DFT results

LaFeNi4 (P-6m2), +2.4% biaxial strain in the (11-20) plane, other dimensions held | PBEsol | magnetization M 0.63 μ_B/atom
HfVSe₄ (P2/m, no. 10), +1.5% biaxial strain parallel to (100) | PBE+D3(BJ) | magnetization M 0.19 μ_B/atom
Sr₂CdFeO₄ (I4/mmm, no. 139), -2.4% biaxial strain parallel to (100) | PBEsol | magnetization M 0.38 μ_B/atom
Fe₂Co₃Ni₃ (P4̄m2, no. 115) | PBE | magnetization M 1.51 μ_B/atom
γ-Fe₂SiO₄ | WC | magnetization M 1.14 μ_B/atom
LaMn₂Co₃ (P6/mmm, no. 191) | PBEsol (remark: doubtful) | magnetization M 1.13 μ_B/atom
CoCuNiSn (F4̄3m, no. 216) | PBE | magnetization M 0.13 μ_B/atom
KFeSe₂ (C2/c, no. 15), -1.5% biaxial strain parallel to (001) | LDA | magnetization M 0.00 μ_B/atom
Na₃Li₂VO₄ (Pmn2₁, no. 31) | PBE+U | magnetization M 0.20 μ_B/atom
CoIr (R3̄m, no. 166), same cell size and shape as CoFe | r2SCAN (remark: doubtful) | magnetization M 0.78 μ_B/atom
Co2Cu2Si (Ccc2) | PBE | magnetization M 0.43 μ_B/atom
VReS₃Se (P3m1, no. 156), same cell size and shape as MoReS₃Se | LDA | magnetization M 0.00 μ_B/atom
Fe3Si (Pm-3m) | r2SCAN | magnetization M 1.88 μ_B/atom [measured: Fe3Si (Fm-3m): saturation moment per atom = 1.2 μB (saturation magnetization)]
CoCuAl₂ (P4/mmm, no. 123), +1.5% [100] uniaxial strain, lateral dimensions fixed | AM05 | magnetization M 0.07 μ_B/atom
MgZn₃Fe₈O₁₆ (P4̄m2, no. 115) | r2SCAN | magnetization M 0.00 μ_B/atom
Mn₂PBr (P3m1, no. 156) | rev-vdW-DF2 | magnetization M 0.04 μ_B/atom
VFeC (P3m1, no. 156), +1.6% [0001] uniaxial strain, lateral dimensions fixed | PBEsol (remark: doubtful) | magnetization M 0.39 μ_B/atom
RuCo3Si4 (R3) | LDA | magnetization M 0.00 μ_B/atom
RhCo (Fd3̄m, no. 227) | rSCAN | magnetization M 1.37 μ_B/atom
CuInCr4S8 (F-43m) | PBEsol | magnetization M 0.86 μ_B/atom
Ba₂GdB₁₆C₂ (P4/mmm, no. 123) | PBE+U | magnetization M 0.35 μ_B/atom
rhombohedral V₂O₃, +1.5% [0001] uniaxial strain | PBE (remark: doubtful: the run may have ended in a false, metastable or unconverged electronic or spin state) | magnetization M 0.51 μ_B/atom
Ba₂HgFeS₄ (P4/mmm, no. 123), +1% equibiaxial strain in (110), other strain components zero | HSEsol | magnetization M 0.46 μ_B/atom
RbMnSe₂O₆ (P6₃mc, no. 186) | PBE+U | magnetization M 0.40 μ_B/atom